## InGaS2 (I222)
DFT-PBEsol results
E_form: -0.46 eV per atom

## TiTa2C3 (Cmcm)
DFT-PBEsol results
mean atomic volume: 10.7 A^3/atom

## Si4GeC3 (Cm), uniaxially strained by +1.5% along [010], zero transverse strain
DFT-PBE results
density of electronic states g(E) within roughly 0.2 eV on either side of the Fermi level: 0.114 states/eV per atom
uniaxial stress (+ tensile, − compressive): 3.159 GPa

## CoZnO2 (R-3m), initially R-3m
SCAN results
net magnetization: 0.75 μ_B/atom

## rock-salt CaS (Fm-3m)
DFT-PBEsol results
mean atomic volume: 22.3 A^3/atom
measured: volume 23.03 Å³/atom (diffraction)

## silver indium selenide (R-3m)
DFT-r2SCAN results
mean atomic volume: 22.6 A^3/atom
measured: AgInSe2 (I-42d): volume 27.27 Å³/atom (diffraction)

## Pb3SSe2 (C2/m), +2.4% (001) biaxial strain
DFT-PBEsol results
remark: doubtful: it relaxed to a cell whose proportions differ from the given one's by over 8%
E_strained − E_unstrained: 7.479 meV/atom
mean biaxial stress (tension positive): 1.750 GPa

## Sr3Nb2HfO9 (P-3m1)
SevenNet-l3i5 (machine-learned potential) results
frequency of the lowest Γ-point optical mode (negative values denote imaginary frequencies): -57.92 cm⁻¹

## CuCrHfSe4 (P2/m), uniaxially strained by +2% along [001], zero transverse strain
DFT-PBEsol results
largest local spin magnetic moment μ_spin: 2.830 μB
E_strained − E_unstrained: 2.327 meV/atom
uniaxial stress (+ tensile, − compressive): 1.961 GPa

## rock-salt PbSe (Fm-3m)
GW (G0W0@PBEsol) results
theoretical band gap Eg: 0.70 eV
measured: band gap 0.27 eV (approximate)

## VCr3Si4 (R3), +2.4% biaxial strain in the (0001) plane, other dimensions held
DFT (LDA) results
theoretical band gap Eg: 0.00 eV

## La6AlSb (P4/mmm)
PET-OMat-S (machine-learned potential) results
shear modulus (VRH average): 21.66 GPa
polycrystalline Young's modulus (Hill): 55.31 GPa
elastic modulus C11: 58.54 GPa
elastic modulus C12: 30.11 GPa
elastic modulus C13: 32.69 GPa
elastic modulus C33: 64.10 GPa

## TaMo3Se8 (Imm2), under biaxial strain of +1% in the (010) plane, other dimensions fixed
PBE+D3(BJ) results
E_strained − E_unstrained: 2.496 meV/atom
mean biaxial stress (tension positive): 2.103 GPa

## Al2CS (R3m), under biaxial strain of -3% in the (0001) plane, other dimensions fixed
DFT (LDA) results
theoretical band gap Eg: 0.62 eV

## HgIn2Se4 (Aem2)
HSE06@PBE results
theoretical band gap Eg: 1.06 eV
measured: HgIn2Se4 (I-4): band gap 1.45 eV

## platinum diarsenide (P-3m1), initially P31m
PBE+D3(BJ) results
bulk modulus: 101 GPa
measured: PtAs2 (cubic pyrite, Pa-3): bulk modulus 224 GPa (powder, synchrotron X-ray diffraction in diamond anvil cell)